First-principles data

At the PBE linear response level, PdTiF6 (R-3) (transition: Néel) shows a paramagnetic Curie temperature θ_p from linear-response theory of -81 K, a width of the magnon spectrum calculated by linear response of 19 meV and a spin-wave velocity (linear response) of 12.2 km s⁻¹. At the r2SCAN meta-GGA level, VCo (Pm-3m, cubic) shows an average volume per atom of 12 Å^3/atom. According to DFT (PBE), V3CrSiB4 (Pmmn) (no spin) has an average volume per atom of 9 Å^3/atom. At the r2SCAN meta-GGA level, TiP2O6 (R-3, rhombohedral) shows an average volume per atom of 13 Å^3/atom. At the r2SCAN meta-GGA level, LiFeS2 (Cm, monoclinic) shows a formation enthalpy of -0.9 eV per atom. At the r2SCAN meta-GGA level, Sb2O5 (C2/c, monoclinic) shows a bulk modulus B of 151 GPa. At the r2SCAN meta-GGA level, Na2SrMnV2O8 (P2_1/c, monoclinic) shows a crystal density of 3.82 g/cm3, a decomposition energy (negative if stable) of -17 meV per atom and a cohesive energy of 5.43 eV per atom. At the DFT (PBE) level, Cs2ZrF6 (Pn-3m, cubic) shows an average volume per atom of 38 Å^3/atom. Measurements on Cs2ZrF6 (P-3m1) find a volume of 19.81 Å³/atom (diffraction).